Q: What does PBEsol give for Au3Zn7Cu (Cm, #8)?
A: The E_form is -0.17 eV per atom.

Q: What does PET-MAD-S 1.6+D3(BJ) (machine-learned potential) give for CdHg3STe3 (Amm2, #38)?
A: The E_form is -0.29 eV per atom.

Task: estimate the HSE06 result for neutral Ti(Nb) (site 2 of 3) in Ti4Nb3 (P21/m, #11) (Nb-rich limit, 28-atom supercell) (remark: doubtful: it includes the strain energy of another functional's geometry).
Answer: formation energy E_f -0.02 eV

Task: estimate the MACE-MPA-0 (machine-learned potential) result for Cs2Li2TiSe4 (C222).
Answer: θD from the mean sound velocity 177.6 K

Task: estimate the PBEsol result for a thin (10-10)-oriented layer of HfZr2C3 (~11 Å thick ({211} of the parent cubic lattice), outermost C replaced by Si).
Answer: E_vac − EF 4.15 eV

Task: estimate the PBEsol result for V2Fe5 (I4/mmm, #139).
Answer: lattice constant a 2.851 Å, cell parameter along the c axis 19.52 Å, mass per unit volume 7.977 g/cc, average nearest-neighbour interatomic distance 2.423 Å and average distance from V to its 8 nearest neighbors 2.484 Å

Q: What does r2SCAN+rVV10 give for neutral Ag(i) in AuAgF6 (P312, #149) (24-atom supercell)?
A: The total spin moment ms of the cell is 1 Bohr magnetons and the max. atomic spin moment ms is 0.219 Bohr magnetons.

Task: estimate the r2SCAN+rVV10 result for Nb(Si) in beta-silicon nitride (P63/m, #176) (8.33% Nb doping) (remark: doubtful: differences from other cells or methods may come from unequal k-meshes, smearings or other settings).
Answer: max. atomic spin moment ms 0.453 Bohr magnetons

Q: What does rMS-RPBEl give for a neutral Cl-on-At antisite in Cs2PbCl2At2 (I4/mmm) (35-atom cell, from the pure elements) (remark: doubtful: it includes the strain energy of another functional's geometry)?
A: The formation energy E_f is -0.59 eV.

Task: estimate the r2SCAN result for Ca6Al2O (C2/m).
Answer: lattice constant a 11.91 Å, lattice parameter b 7.078 Å and cell parameter along the c axis 7.110 Å

Task: estimate the MS1 result for neutral Pd(Ni) in IrPdNi2Si2 (P4mm, #99) (24 atoms per supercell, pure elements as reference) (remark: doubtful: it includes the strain energy of another functional's geometry).
Answer: formation energy E_f 0.30 eV

Q: What does r2SCAN give for the RbPbTlBr6(11-20) surface (P312, #149) (thickness t = 7.5 Å)?
A: The electron affinity χ is 4.85 eV.

Task: estimate the r2SCAN result for neutral V(La) in La2Au4Ga3Sb (P-4m2, #115) (30 atoms per supercell, pure elements as reference).
Answer: formation energy E_f 4.19 eV

Task: estimate the r2SCAN result for Pb(Ag) in alpha-silver gallium oxide (R-3m, #166) (substituted fraction x = 1/7).
Answer: lattice constant a 2.989 Å, cell parameter along the c axis 18.99 Å, avg. dopant–NN distance (2 neighbors) 2.323 Å and relative change in volume per atom 2.326 %

Q: What does HSE06 give for Al(Ge) (site 4 of 5) in Ge15Si (Fmm2, #42) (substituted fraction x = 1/30)?
A: The calculated largest gap near EF is 0.668 eV and the calculated energy separation between the highest filled and lowest empty states is 0.000 eV.

Task: estimate the r2SCAN result for neutral Ga(Ir) (9-fold site) in Y4Ir4Ga (C2/m, #12) (27-atom supercell).
Answer: mean outward displacement of first-shell atoms from the defect site 0.035 Å and maximum host-atom displacement Δr_max 0.095 Å

Task: estimate the HSE06 result for zirconium titanate (P-421m, #113).
Answer: calculated Eg 3.93 eV
In experiments on ZrTiO4 (alloy, Pbcn), the band gap is 3.65 eV (diffuse reflectance at room temperature).

Q: What does HISS give for the BeGeN2(100) surface (Pna21, #33) (thickness t = 10.3 Å) (remark: doubtful: it includes the strain energy of another functional's geometry)?
A: The surface formation energy is 2.32 J/m2.

Q: What does TASK give for a nanosheet of thiodithiazyl dichloride (P21, #4) (thickness of 3 layers) (remark: doubtful)?
A: The ionization potential is 6.09 eV.

Task: estimate the PBEsol result for Cs2YbBrCl3 (Immm, #71).
Answer: cell volume per atom 35.6 Å³/atom

Task: estimate the MS1 result for Ca6Ir6Al2Ga (Immm, #71).
Answer: density of states within about 0.4 eV of the Fermi energy 0.478 states/eV per atom

Q: What does r2SCAN give for neutral Zn(Ag) (next to 9 Ag and 3 Au) in Au3Ag7Zn (P3, #143) (33-atom supercell)?
A: The mean outward displacement of first-shell atoms from the defect site is -0.029 Å and the maximum host-atom displacement Δr_max is 0.052 Å.

Q: What does r2SCAN give for the MoNi8(100) surface (I4/mmm, #139) (thickness t = 3.7 Å) (remark: doubtful: it includes the strain energy of another functional's geometry)?
A: The surface formation energy is 2.45 J/m2.

Task: estimate the r2SCAN result for a (110) film of Ni2AgSi (about 8 Å thick (on the ordered crystal's own axes), with Zn for the outermost Ag).
Answer: density of states within about 0.2 eV of the Fermi energy 0.462 states/eV per atom